DFT results

## monoclinic Li₃Mn₄NiO₈ [C2/m]
PBE+U results
largest atomic spin magnetic moment: 4.400 μ_B

## VOCl, ultrathin sheet, -2% biaxial strain in its plane
r2SCAN+rVV10 results
largest atomic spin magnetic moment: 1.873 μ_B

## orthorhombic LaMn₆Ge₄P₂ [Cmcm]
DFT-PBE results
largest atomic spin magnetic moment: 2.160 μ_B

## tetragonal FeAl₂O₄ [I4₁/amd]
PBE+U results
largest atomic spin magnetic moment: 3.710 μ_B

## monoclinic LiCrO₂ [C2/m]
PBE+U results
largest atomic spin magnetic moment: 2.795 μ_B
experimental value: LiCrO2 (R-3m): ordered moment = 2.68 μB (for Cr, give or take 0.13)

## Zr2Fe3In3Sn [P63/mcm]
DFT-PBE results
largest atomic spin magnetic moment: 2.390 μ_B

## tetragonal MnFe₂Al [I4/mmm]
DFT-PBE results
largest atomic spin magnetic moment: 2.094 μ_B

## trigonal LaGdO₂S [P3m1], +3% uniaxial strain along [11-20], other dimensions held
DFT-PBE results
largest atomic spin magnetic moment: 6.774 μ_B
ΔE vs. the undeformed cell: 7.890 meV/atom
σ_uniaxial (tensile > 0): 4.620 GPa